Simulation summary

compound  symmetry  system  theory  remark  result  observed
rhombohedral Ce₆IrO₁₂  No. 148  -  EV93  -  largest spin moment on one atom 0.517 μB  -
tetragonal CrAlF₆  No. 123  magnetic ordering: UUD  DD-RSH-CAM  -  largest spin moment on one atom 2.610 μB  -
rhombohedral MnTiF₆  No. 148  -  hybrid DFT (HSE06)  -  largest spin moment on one atom 4.641 μB  -
triclinic MnGe₂O₅  No. 2  -  hybrid DFT (HSE06)  not the ground state  largest spin moment on one atom 4.605 μB  -
rhombohedral HoKSe₂  No. 166  constrained to the HoTlSe₂ lattice  HISS  -  largest spin moment on one atom 4.005 μB  -
Tm2PdPtSb2  P-4m2  -  hybrid DFT (HSE06)  -  largest spin moment on one atom 2.007 μB  -
hexagonal W₂Fe₃Si  No. 194  magnetic ordering: UUD  DFT (PBEsol)  -  largest spin moment on one atom 0.876 μB; energy relative to the parallel start 76.92 meV per Fe atom; density of states within about 0.4 eV of the Fermi level 1.434 states/eV per atom; spin polarisation near the Fermi level -5.59 %  -
tetragonal LaFeO₃  No. 99  -  hybrid DFT (HSE06)  -  largest spin moment on one atom 4.075 μB; median energy of the optical transitions 8.554 eV  LaFeO3 (Pnma): ordered moment = 4.4 μB (for Fe, at 110 K, by neutron diffraction, on a polycrystal)
rhombohedral Mg₂Mn₃S₂Te₃  No. 160  -  hybrid DFT (HSE06)  -  largest spin moment on one atom 4.564 μB  -
rhombohedral SrBiFeNbO₆  No. 146  (0001)-plane biaxial strain: -2.25%  PBEsol+U  -  largest spin moment on one atom 3.781 μB  -
rhombohedral Mn₆Te₅S  No. 146  +0.8% uniaxial deformation along [112̄0]  DFT (PBEsol)  -  largest spin moment on one atom 3.745 μB; energy relative to the unstrained cell 0.232 meV/atom; uniaxial stress, positive in tension 0.482 GPa  -
Mg2MnSe3  Imm2  at 2 GPa  DFT (PBEsol)  -  largest spin moment on one atom 4.217 μB; magnetocrystalline anisotropy (positive for an easy axis) -0.014 meV/atom; magnetocrystalline anisotropy per volume (positive for an easy axis) -0.088 MJ/m³; orbital moment of the most magnetic element 0.011 μB  -
monoclinic C₁₄H₂₄CoN₂O₁₅P₄  No. 15  -  SCAN0  doubtful: the run may have ended in a false, metastable or unconverged electronic or spin state  largest spin moment on one atom 0.952 μB  -
tetragonal SrVAlS₄  No. 125  -  DFT (r2SCAN)  -  largest spin moment on one atom 1.778 μB  -
Ba2MnTaO6  I4/mmm  -  DFT (r2SCAN)  -  largest spin moment on one atom 3.730 μB  -
trigonal Gd₂CN₂O₂  No. 164  -  hybrid DFT (HSE06)  -  largest spin moment on one atom 6.856 μB  -
trigonal Tb₂O₃  No. 164  (0001)-plane biaxial strain: -1%  DFT (r2SCAN)  -  largest spin moment on one atom 5.838 μB; energy relative to the unstrained cell 2.636 meV/atom; mean in-plane stress, positive in tension -2.953 GPa  -
tetragonal CrO  No. 131  -2.4% (001) biaxial strain, out-of-plane dimension fixed  DFT (r2SCAN)  -  largest spin moment on one atom 3.343 μB; energy relative to the unstrained cell 13.28 meV/atom; mean in-plane stress, positive in tension -7.434 GPa  -
triclinic C₆H₈Cl₆Cu₂N₄  No. 2  -  DFT (LDA)  not the ground state  largest spin moment on one atom 0.000 μB  -
cubic VS₂  No. 205  -  DFT (LDA)  doubtful: this method may have relaxed the cell to another structure than the given one  largest spin moment on one atom 1.230 μB; energy relative to the octahedral (1T) structure 290.4 meV/atom; shear modulus (Hill average) 50.37 GPa; Young's modulus (Hill average) 134.5 GPa  -
tetragonal NbZrTi₂O₈  No. 89  -  DFT (r2SCAN)  -  largest spin moment on one atom 0.764 μB  -
monoclinic PbVO₃  No. 11  in the ferromagnetic phase  ωB97X  -  largest spin moment on one atom 1.005 μB  -
trigonal K₂LiTiCl₆  No. 164  -  PBEsol+SOC  -  largest spin moment on one atom 0.855 μB; largest orbital moment on one atom, in size 0.058 μB  -
rhombohedral CsCrTe₂  No. 160  -  DFT (LDA)  -  largest spin moment on one atom 3.013 μB  -
GaCoF6  R-3  on the lattice of CrCoF6  WC  -  largest spin moment on one atom 3.116 μB  -
Co3Sn2  P4/mmm  on the lattice of Co3Ga2  DFT (r2SCAN)  -  largest spin moment on one atom 1.675 μB  -
tetragonal K₂NiCl₄  No. 139  -  DFT (r2SCAN)  -  largest spin moment on one atom 1.655 μB  -
tetragonal MgMnSe₂  No. 115  (001)-plane biaxial strain: -1%  mTASK  doubtful: the cells may be in different spin or electronic states, so their differences needn't come from the stated change  largest spin moment on one atom 4.582 μB  -
tetragonal Pb₄MnSe₂Te₃  No. 107  (001)-plane biaxial strain: +2.4%  PBEsol+U  not the ground state  largest spin moment on one atom 4.614 μB  -
orthorhombic CdCoF₅  No. 71  AFM, alternating (110) planes  BLYP+SOC  -  largest spin moment on one atom 3.019 μB; largest orbital moment on one atom, in size 0.137 μB  -
GdKS2  R-3m  -  revPBE0  -  largest spin moment on one atom 6.858 μB  -
trigonal Re₂Pt₂Se₅Te₃  No. 156  -  rVV10  doubtful  largest spin moment on one atom 1.207 μB  -